{"formula": "wurtzite zinc oxide", "case": "+0.75% biaxial strain in the (0001) plane", "xc": "PBEsol", "remark": "without LO-TO splitting", "highest optical phonon frequency at Γ [cm-1]": 527, "experiment": "unstrained ZnO (P63mc): highest zone-centre phonon = 551.7 cm⁻¹ (single crystal, 10 K, inelastic neutron scattering)"}
{"formula": "wurtzite aluminum nitride", "case": "-0.75% biaxial strain in the (0001) plane", "xc": "PBEsol", "average volume per atom [Å^3/atom]": 10, "experiment": "unstrained AlN (P63mc): volume = 10.43 Å³/atom (diffraction)"}